DFT results

optB86b-vdW gives Mo1 S3 Se1 Ti1 (#8) (cell parameters taken from TiZrS3Se) a magnetization M of 0.3 μB/atom. PBEsol gives Fe3 Ge1 Rh4 (#123) (pressure: 8 GPa) a magnetization M of 1.5 μB/atom. LDA gives B4 Mn1 W1 (#71) a magnetization M of 0.3 μB/atom. r2SCAN+D3(BJ)-ATM gives O4 Rb4 Ru1 (#12) (+2.25% shear deformation between [100] and [010]) a magnetization M of 0.2 μB/atom. LDA predicts that F6 Na1 Ru1 (#149) has a magnetization M of 0.4 μB/atom. HSE06 predicts that Hf2 Mn1 Pt4 V1 (#65) has a magnetization M of 0.9 μB/atom. HSE06 predicts that Ba1 Ni1 P2 V1 (#119) (+1.6% (110) biaxial strain) has a magnetization M of 0.2 μB/atom. r²SCAN predicts that Co3 Pd4 Ru1 Si4 (#121) has a magnetization M of 0.3 μB/atom. GAM gives infinite-layer LaNiO2 a magnetization M of 0.0 μB/atom. M06-2X predicts that F6 N1 O2 Os1 (#65) (pressure: 6 GPa) has a magnetization M of 0.3 μB/atom. r2SCAN+rVV10 gives Pt1 S3 Se5 V3 (#156) (cell parameters taken from Sn3PtS3Se5) a magnetization M of 0.3 μB/atom. PBEsol predicts that Fe3Al2Pb (P-6m2) has a magnetization M of 0.9 μB/atom. PBEsol+SOC predicts that Co1 Fe2 (#12) has a magnetization M of 2.3 μB/atom. WC gives Fe3 N2 (#139) (remark: not the ground state) a magnetization M of 0.0 μB/atom. rev-vdW-DF2+U gives GdTaO4 (gadolinium orthotantalate) (#13) a magnetization M of 1.2 μB/atom. Experiment gives GdTaO4 (C2/c) a saturation moment per atom of 1.147 μB (powder, saturating magnetisation at 2 K and 9 T). LDA gives Rh2FeSb (I4/mmm) a magnetization M of 0.8 μB/atom. When Rh2FeSb (phase not stated) is measured, the saturation moment per atom is 0.7 μB (77 K, in 7 kOe).